First-principles data

- Ga4In2P3Sb3 (P3m1, No. 156), on the lattice of In2Ga4As3Sb3: r²SCAN lowest optical phonon at the zone centre (negative if imaginary) 32.00 cm⁻¹
- ScClI2 (C2/m): r²SCAN+D3(BJ) (remark: doubtful) electron effective mass 1.56 electron masses
- Mo2NbW (F-43m, No. 216): GGA-PBEsol lowest optical phonon at the zone centre (negative if imaginary) 188.6 cm⁻¹, electron-phonon coupling constant λ 0.319, electrons' mean free path at 300 K 14.74 nm
- AlLaTe2 (Pm, No. 6), -2.4% uniaxial strain along [001]: PET-OMat-S (machine-learned potential) (remark: without LO-TO splitting) highest zone-center phonon 276 cm⁻¹
- zinc pyroarsenate (C2/m, No. 12): evGW0@r²SCAN calculated smallest direct gap 5.331 eV
- HfPtSSe3Te2Zr (Cm, No. 8): BEEF-vdW formation energy -0.84 eV per atom
- BiLi3SSe3 (Cm, No. 8): GW (G0W0@HSE06) calculated band gap 2.23 eV
- MgPbSSe (C2/m): r²SCAN+rVV10+SOC volume 23.1 Å³ per atom
- KBr (Cmcm): GGA-PBEsol static dielectric constant 4.0; vs lab value: KBr (B1, Fm-3m): static permittivity = 4.9 (at 100 Hz to 10 GHz)
- Au4Rb4SSe3 (Imm2, No. 44): PET-OMAD-S (machine-learned potential) volume 31.3 Å³ per atom
- SnGeSeTe (R3m), at 1 GPa: r²SCAN lowest optical phonon at the zone centre (negative if imaginary) 62.05 cm⁻¹, mean lattice thermal conductivity at 300 K 2.105 W/(m K), lattice thermal conductivity across the c axis at 300 K 2.518 W/(m K), lattice thermal conductivity along the c axis at 300 K 1.278 W/(m K), mean lattice thermal conductivity at 300 K with a single isotope of each element 2.137 W/(m K)
- CdZn3Se2Te2 (Pm), -3.6% biaxial strain in the (010) plane, other dimensions held: r²SCAN (remark: without LO-TO splitting) highest zone-center phonon 235 cm⁻¹
- CGe8Si (Imm2, No. 44): GGA-PBEsol lowest optical phonon at the zone centre (negative if imaginary) 58.56 cm⁻¹
- C2GeSi (P-6m2, No. 187), at 6 GPa: r²SCAN+D3(BJ) volume 13.1 Å³ per atom
- AgGaY2 (Amm2, No. 38): r²SCAN volume 24.2 Å³ per atom
- Ni3Ta (Fmmm, No. 69): GGA-PBEsol volume 11.9 Å³ per atom; vs lab value: Ni3Ta (Pmmn): volume = 12.22 Å³/atom (diffraction)
- CuPS3 (P4_2/mnm, No. 136), at 8 GPa: GGA-PBEsol (remark: without LO-TO splitting) highest zone-center phonon 584 cm⁻¹
- zinc oxide (I4/m, No. 87): GGA-PBEsol (remark: without LO-TO splitting) highest zone-center phonon 636 cm⁻¹; vs lab value: ZnO (P63mc): highest zone-centre phonon = 552 cm⁻¹ (the silent B1 mode, at 10 K, by inelastic neutron scattering, on a single crystal)
- KScSeTe (P1, No. 1): r²SCAN hole mass (harmonic mean over directions) 0.390 m_e, highest zone-centre vibration of the computed cell 259.4 cm⁻¹, energy of mixing from KScSe2 and KScTe2 in the R-3m structure 18.89 meV/atom
- NiCu3 (Cmmm): r²SCAN density of states within about 0.2 eV of the Fermi level 0.508 states/eV per atom, mean Fermi velocity 4.936 10⁵ m/s, Drude plasma energy (mean over directions) 6.095 eV, resistivity times mean free path, ρλ (mean over directions) 8.049 10⁻¹⁶ Ω m², energy relative to the I4/mmm structure -4.89 meV/atom
- BeTe (F-43m): GGA-PBEsol (remark: without LO-TO splitting) highest zone-center phonon 472 cm⁻¹; vs lab value: BeTe (F-43m): highest zone-centre phonon = 461 cm⁻¹ (film, Raman scattering)
- IrRuY (Imma, No. 74): r²SCAN+SOC formation energy -0.62 eV per atom
- Na2SrGeBr6 (R3): HSE volume 32.2 Å³ per atom
- Ga2SrTbZn2 (P-3m1, No. 164): GGA-PBEsol magnetic moment 0.98 μB per atom